With DFT-PBEsol, we obtain for 2H-gallium antimonide a lowest optical phonon at the zone centre (negative if imaginary) of 36.83 cm⁻¹, a mean lattice thermal conductivity at 300 K of 24.30 W/(m K), a lattice thermal conductivity across the c axis at 300 K of 24.63 W/(m K) and a mean lattice thermal conductivity at 300 K with a single isotope of each element of 24.83 W/(m K). Experiment gives GaSb (F-43m) a thermal conductivity of 36 W/(m K) (1.5e+17 carriers per cm³, 300 K, p-type). Experiment gives GaSb (zincblende, F-43m) a thermal conductivity of 33 W/(m K) (298 K).

Calculations on alpha-cristobalite gallium phosphate with DFT-PBEsol yield a calculated band gap of 4.6 eV. In the lab, GaPO4 (P3121) shows a band gap of 7.1 eV.

With DFT-PBEsol, we obtain for cubic dinickel phosphide (Ni2P) (Fm-3m) a volume of 12 Å³ per atom. In experiments on Ni2P (P-62m), the volume is 11.17 Å³/atom (diffraction).

Calculations on tetragonal Zr4TiCu (P4/mmm) with DFT-PBEsol yield a lowest optical phonon at the zone centre (negative if imaginary) of 69.95 cm⁻¹.

Calculations on TlCdBiCl6 (P312) with evGW0@PBEsol yield a calculated smallest direct gap of 5.476 eV.

With TPSS, we obtain for D019 trititanium aluminide a volume of 16 Å³ per atom. Experiment gives Ti3Al (P63/mmc) a volume of 16.72 Å³/atom (300 K, diffraction).

Calculations on hexagonal Zr3Ti3CuSe2 (P-62m) with vdW-DF2 yield a density of states within about 0.2 eV of the Fermi level of 0.629 states/eV per atom.

With DFT-PBEsol, we obtain for V2NbFe (Fm-3m) a volume of 13 Å³ per atom.

Calculations on B1 lutetium monoselenide with DFT (LDA) yield a calculated band gap of 0.0 eV.

With PBEsol+DMFT, we obtain for tetragonal Co8Al3C (P422) a largest lasting moment of a d shell in the paramagnet of 0.556 μB, a largest instantaneous moment of a d shell of 1.499 μB and a mass enhancement of the quasiparticles of 1.992.

Calculations on tetragonal ZrIrAuZn (I-4m2) with DFT-PBEsol yield a lowest optical phonon at the zone centre (negative if imaginary) of 100.1 cm⁻¹.

Calculations on zinc-blende BeS (F-43m) (-2% uniaxial strain along [001]) with DFT-PBEsol yield an energy relative to the unstrained cell of 2.245 meV/atom and a uniaxial stress, positive in tension of -2.373 GPa.

Calculations on HfZr3O (Pm-3m) with MACE-MPA-0 (machine-learned potential) yield a formation energy of -1.1 eV per atom.

With PET-OMat-S (machine-learned potential), we obtain for reidite (zirconium silicate) (I41/a) a mean lattice thermal conductivity at 300 K of 12.15 W/(m K), a lattice thermal conductivity across the c axis at 300 K of 14.41 W/(m K), a lattice thermal conductivity along the c axis at 300 K of 7.648 W/(m K) and a mean lattice thermal conductivity at 300 K with a single isotope of each element of 12.37 W/(m K). As measured, ZrSiO4 (zircon, I41/amd) has a thermal conductivity of 5.02 W/(m K) (ceramic, 298 K), a thermal conductivity of 0.0401 W/(cm K) (single crystal, in the basal plane, 318.7 K, natural crystal with some impurity) and a thermal conductivity of 4.05 W/(m K) (single crystal, along c, 311 K, natural mineral, high vacuum apparatus).

With DFT-HSE06, we obtain for hexagonal RbIn2TlSe4 (P-6m2) (-2% biaxial strain in the (10-10) plane) a calculated band gap of 1.2 eV.

With Stillinger-Weber (force field), we obtain for cubic Cd4SeS3 (P-43m) a volume of 26 Å³ per atom.

With DFT-PBEsol, we obtain for InB2As3 (I-4m2) a volume of 18 Å³ per atom.

With DFT-r2SCAN, we obtain for tetragonal K2Mg2AsBi (P4mm) (remark: without LO-TO splitting) a highest zone-center phonon frequency of 275 cm⁻¹.

With DFT-PBEsol, we obtain for tetragonal Zr2Au3 (P4/nmm) (remark: without LO-TO splitting) a highest zone-center phonon frequency of 221 cm⁻¹.

Calculations on orthorhombic RbZnAuS2 (Cmme) with DFT-PBEsol yield a bulk modulus of 25 GPa.

With DFT-r2SCAN, we obtain for ScNi2In (Fm-3m) a density of states within about 0.2 eV of the Fermi level of 0.588 states/eV per atom and a mean Fermi velocity of 5.105 10⁵ m/s.

Calculations on ZrHfNbN3 (P3m1) (-2.25% biaxial strain in the (0001) plane, other dimensions held) with DFT (LDA) yield a density of states within about 0.2 eV of the Fermi level of 0.325 states/eV per atom, an energy relative to the unstrained cell of 26.80 meV/atom and a mean in-plane stress, positive in tension of -17.59 GPa.

Calculations on Mg3HgS4 (P-43m) with DD-r2SCANH yield a calculated band gap of 3.6 eV.

Calculations on cubic ScIn3N4 (P-43m) with DFT-HSE06 yield a volume of 15 Å³ per atom.

Calculations on monoclinic BaSbAs (P21/m) with SevenNet-0 (machine-learned potential) yield a formation energy of -0.8 eV per atom.

Calculations on rhombohedral In2Ga2P3Sb (R3m) with SG4 yield a formation energy of -0.1 eV per atom.

Calculations on trigonal BaMgAu2Ga2 (P-3m1) with MACE-MPA-0 (machine-learned potential) (remark: without LO-TO splitting) yield a highest zone-center phonon frequency of 199 cm⁻¹.

Calculations on monoclinic Mg3BeO4 (Cm) with MS0 yield a mean electron effective mass of 0.39 electron masses.

With WC, we obtain for tetragonal Ca2Pb3Bi2O2 (P-4m2) a density of states within about 0.2 eV of the Fermi level of 0.080 states/eV per atom.

Calculations on Y2RuZn (P4/mmm) with DFT-r2SCAN yield a calculated band gap of 0.0 eV.

With DFT (LDA), we obtain for CsAuF6 (R-3) (-3% biaxial strain in the (10-10) plane, other dimensions held) a calculated band gap of 2.3 eV.

Calculations on tetragonal Ag2LuGaSe4 (I-4) with DFT-PBEsol yield a mean electron effective mass of 0.17 electron masses.